Calculations on rhombohedral Ba3 O6 Se1 (R-3, No. 148) with DFT-PBEsol yield a theoretical widest gap near the Fermi level of 2.711 eV and a theoretical gap between filled and empty levels of 2.711 eV.

With RS-DDH, we obtain for V_Ag^0 in orthorhombic Ag1 Cs3 F4 (Immm, No. 71) (32 atoms/cell) a theoretical widest gap near the Fermi level of 3.306 eV, a theoretical gap between filled and empty levels of 2.699 eV, a net spin moment of the cell of 1 μB and a largest spin moment on one atom of 0.614 μB.

With PBE0, we obtain for Sb_Sc in zircon-type scandium orthovanadate (1 out of 6) a theoretical widest gap near the Fermi level of 3.381 eV and a theoretical gap between filled and empty levels of 3.381 eV. Experiment gives undoped ScVO4 (I41/amd) an optical gap of 3.49 eV (77 K, lowest band of the luminescence excitation spectrum).

With DFT-r2SCAN, we obtain for Mg_Ag in a sheet of silver tetrachloroaurate (1 out of 6) a theoretical widest gap near the Fermi level of 0.932 eV and a theoretical gap between filled and empty levels of 0.000 eV.

With DFT-HSE06, we obtain for Li_i^0 in tetragonal C2 Si1 Ti1 (P-4m2, No. 115) (32 atoms/cell) a theoretical widest gap near the Fermi level of 1.677 eV and a theoretical gap between filled and empty levels of 0.000 eV.

Calculations on a sheet of Sn2PtS6 with DFT-HSE06 yield a theoretical widest gap near the Fermi level of 2.449 eV and a theoretical gap between filled and empty levels of 2.449 eV.

Calculations on Cl_O (site 1 of 3) in triclinic Ba2 La1 O6 Ru1 (P-1, No. 2) (1 out of 24) with HISS (remark: not the ground state; doubtful) yield a theoretical widest gap near the Fermi level of 0.932 eV.

With DFT-HSE06, we obtain for a freestanding sheet of Nb1 S8 Sn3 a theoretical widest gap near the Fermi level of 0.529 eV.

Calculations on Pd_Cu in chalcopyrite CuBSe2 (I-42d, No. 122) (Pd doping level: 6.25%) with DD-RSH-CAM (remark: doubtful) yield a theoretical widest gap near the Fermi level of 1.576 eV.

Calculations on F substituting for O in Cs2IrOCl5 (Cmcm) (1 in 4) with GW (G₀W₀@r2SCAN) (remark: doubtful) yield a theoretical widest gap near the Fermi level of 2.286 eV.

Calculations on monoclinic zinc diphosphide with DD-r2SCANH yield a theoretical widest gap near the Fermi level of 1.551 eV and a theoretical gap between filled and empty levels of 1.551 eV. Measurements on it find a band gap of 1.6 eV (black modification (type 2), single crystal, 2 K, from D exciton series, E perpendicular to c).

Calculations on rhombohedral indium gallium zinc oxide (R3m, No. 160) with RS-DDH yield a theoretical widest gap near the Fermi level of 3.401 eV and a theoretical gap between filled and empty levels of 3.401 eV. Experiment gives InGaZnO4 (phase not stated) a band gap of 3.4 eV.

With BLYP, we obtain for Ir_Al in chalcopyrite copper aluminium disulphide (1 out of 8) a theoretical widest gap near the Fermi level of 0.722 eV and a theoretical gap between filled and empty levels of 0.000 eV. Measurements on undoped CuAlS2 (chalcopyrite, I-42d) find a band gap of 3.49 eV (300 K, direct, electroreflectance).

Calculations on As_S in tetragonal ordered BeS0.5Se0.5 (P-4m2, No. 115) (As doping level: 6.25%) with DFT-r2SCAN yield a theoretical widest gap near the Fermi level of 2.134 eV and a theoretical gap between filled and empty levels of 0.427 eV.

With DFT-HSE06, we obtain for Ga_Zn (site 1 of 5) in triclinic Mg1 Se1 Te5 Zn5 (P1, No. 1) (1 out of 10) a theoretical widest gap near the Fermi level of 1.290 eV and a theoretical gap between filled and empty levels of 0.000 eV.

With evGW0@r2SCAN, we obtain for tetragonal Ba6 O8 Zr1 (I4/mmm, No. 139) a theoretical widest gap near the Fermi level of 3.831 eV and a theoretical gap between filled and empty levels of 3.831 eV.

With DD-RSH-CAM, we obtain for V_S^0 in monoclinic Al1 Br1 S1 (C2/m, No. 12) (36 atoms/cell) a theoretical widest gap near the Fermi level of 4.299 eV and a theoretical gap between filled and empty levels of 4.299 eV.

Calculations on Sn_Ge (site 4 of 8) in triclinic Ge8 S1 Se6 Te1 (P1, No. 1) (1 out of 24) with DFT-HSE06 yield a theoretical widest gap near the Fermi level of 0.541 eV and a theoretical gap between filled and empty levels of 0.541 eV.

Calculations on Cd_Zn (site 1 of 3) in monoclinic ordered Hg0.4Zn0.6Se (Cm, No. 8) (1 out of 9) with HISS yield a theoretical widest gap near the Fermi level of 1.077 eV and a theoretical gap between filled and empty levels of 1.077 eV.

Calculations on N substituting for O (2-fold site) in BiO2 (Pnna) (1 in 32) with N12 yield a theoretical widest gap near the Fermi level of 0.966 eV and a theoretical gap between filled and empty levels of 0.966 eV. As measured, undoped BiO2 (C2/c) has an optical gap of 2.0 eV (at an unstated temperature).

With DFT-HSE06, we obtain for SrPb2O2Cl2 (C2/m) a theoretical widest gap near the Fermi level of 3.375 eV and a theoretical gap between filled and empty levels of 3.375 eV.

With HISS, we obtain for zinc metasilicate ilmenite a theoretical widest gap near the Fermi level of 7.173 eV and a theoretical gap between filled and empty levels of 7.173 eV.

Calculations on Ge_As in monoclinic As2 Ba1 O8 Ti1 (C2/m, No. 12) (1 out of 8) with DFT-HSE06 yield a theoretical widest gap near the Fermi level of 2.279 eV, a theoretical gap between filled and empty levels of 2.279 eV, a net spin moment of the cell of 1 μB and a largest spin moment on one atom of 0.790 μB.

Calculations on V_Pb^0 (site 3 of 3) in monoclinic Hg1 Pb5 Te6 (C2/m, No. 12) (36 atoms/cell) with DFT-HSE06 yield a theoretical widest gap near the Fermi level of 0.202 eV and a theoretical gap between filled and empty levels of 0.000 eV.

Calculations on O_i^0 in tetragonal O1 Sr2 Te1 (P4/nmm, No. 129) (32 atoms/cell) with DD-r2SCANH yield a theoretical widest gap near the Fermi level of 3.235 eV and a theoretical gap between filled and empty levels of 3.235 eV.

With r2SCANh, we obtain for Pb substituting for In in hexagonal InGaO3 (P63/mmc) (16.7% Pb) (remark: doubtful: the moment doesn't fit the electron count, so bands are partly filled on this k-mesh) a theoretical widest gap near the Fermi level of 1.313 eV, a theoretical gap between filled and empty levels of 0.000 eV, a net spin moment of the cell of 0.778 μB and a largest spin moment on one atom of 0.218 μB. When undoped InGaO3 (β-Ga2O3 type, C2/m) is measured, the band gap is 3.3 eV (approximate).

With LC-ωPBE, we obtain for rhombohedral perovskite lanthanum aluminium oxide a theoretical widest gap near the Fermi level of 10.77 eV and a theoretical gap between filled and empty levels of 10.77 eV. Measurements on it find a band gap of 5.6 eV (perovskite).

With GW (G₀W₀@HSE06), we obtain for Cl_F in CsCl-type potassium fluoride (1 out of 16) a theoretical widest gap near the Fermi level of 10.23 eV and a theoretical gap between filled and empty levels of 10.23 eV. Measurements on undoped KF (rock salt, Fm-3m) find a band gap of 10.8 eV (mostly low-temperature values).

Calculations on Br_F (site 2 of 5) in monoclinic B1 C2 Cs1 F8 (P2_1/m, No. 11) (1 out of 16) with DFT-HSE06 yield a theoretical widest gap near the Fermi level of 6.802 eV and a theoretical gap between filled and empty levels of 6.802 eV.

With DFT-HSE06, we obtain for a sheet of InGaSeTe a theoretical widest gap near the Fermi level of 1.312 eV and a theoretical gap between filled and empty levels of 1.312 eV.

Calculations on V_Sr^0 in monoclinic Sc2 Sr1 Te4 (P2_1/m, No. 11) (28 atoms/cell) with DFT-r2SCAN yield a theoretical widest gap near the Fermi level of 0.444 eV and a theoretical gap between filled and empty levels of 0.444 eV.

With HISS, we obtain for Pt_In in pyrochlore-type indium pyrosilicate (1 out of 8) a theoretical widest gap near the Fermi level of 3.509 eV, a theoretical gap between filled and empty levels of 3.509 eV, a net spin moment of the cell of 1 μB and a largest spin moment on one atom of 0.593 μB.